We ran HSE06+D3 on Hf$_2$ZrTiSe$_8$ [P2/m, #10] and found that its volume is 24.8 Å³/atom.
We ran MACE-MPA-0 (machine-learned potential) on CdGa$_2$HfO$_6$ [P$\bar{3}$m1, #164] and found that its volume is 12.1 Å³/atom.
When Ti$_3$Sn [Cmcm, #63] is calculated with PET-OMAD-S (machine-learned potential), the volume is 17.3 Å³/atom.
When Sr$_5$Pb$_3$O$_8$ [Imm2, #44] is calculated with r2SCAN+rVV10, the volume is 17.3 Å³/atom.
We ran r2SCAN+SOC on Zr$_4$SnC$_2$Sb [P$\bar{6}$m2, #187] and found that its volume is 18.1 Å³/atom.
When SrCaAuAl [Amm2, #38] is calculated with r2SCAN meta-GGA, the volume is 29.3 Å³/atom.
We ran r2SCAN meta-GGA on TiPt$_3$Ag$_2$ [P2/m, #10] and found that its volume is 15.7 Å³/atom.
We ran DFT (PBEsol) on SrCuSeF [P4/nmm] and found that its volume is 17.7 Å³/atom. When it is measured, the volume is 18.25 Å³/atom (diffraction).